When Zn2Ga5Al (Pm, No. 6) is calculated with r2SCAN+rVV10, the calculated band gap is 0.00 eV. We ran DFT-HSE06 on LiAl2Se3I (Cm, No. 8) and found that its calculated band gap is 2.86 eV. We ran DFT-HSE06 on LiVO3 (R3c, No. 161) and found that its calculated band gap is 3.78 eV. Experiment gives LiVO3 (C2/c) a band gap of 3.1 eV (powder, 295 K, diffuse reflectance). When Li8PbO6 (R-3, No. 148) is calculated with DD-r2SCANH with spin-orbit coupling, the calculated band gap is 5.51 eV. When Sr3ScSbSe3 (P4/mmm) is calculated with DFT-HSE06, the calculated band gap is 0.51 eV. When WMoO6 (P4mm, No. 99) is calculated with r2SCAN+D4, the calculated band gap is 0.19 eV. When KVO3 (P4mm, No. 99) is calculated with DFT-HSE06, the calculated band gap is 1.08 eV. As measured, KVO3 (Pbcm) has a band gap of 3.1 eV (powder, 295 K, diffuse reflectance). When Si4OCl4 (Amm2, No. 38) is calculated with DFT-HSE06, the calculated band gap is 1.98 eV. When Mg2TiO4 (R3m) is calculated with DFT-HSE06, the calculated band gap is 4.54 eV. When NaAcTe2 (R-3m) is calculated with DFT-HSE06, the calculated band gap is 2.36 eV. We ran DFT-HSE06 on orthorhombic KH2AsO4 and found that its calculated band gap is 6.14 eV. We ran DFT-HSE06 on CsAl2OF5 (I-4m2, No. 119) and found that its calculated band gap is 6.82 eV. When HgCd2S3 (P3m1, No. 156) is calculated with DFT-HSE06, the calculated band gap is 1.34 eV. We ran DFT-r2SCAN on Tl2Bi2MgTe5 (P3m1, No. 156) and found that its calculated band gap is 0.90 eV. When VCrB4 (R-3m) is calculated with DFT-r2SCAN, the calculated band gap is 0.00 eV. We ran r2SCAN+rVV10 on K2TiO3 (Cmc21, No. 36) and found that its calculated band gap is 4.31 eV.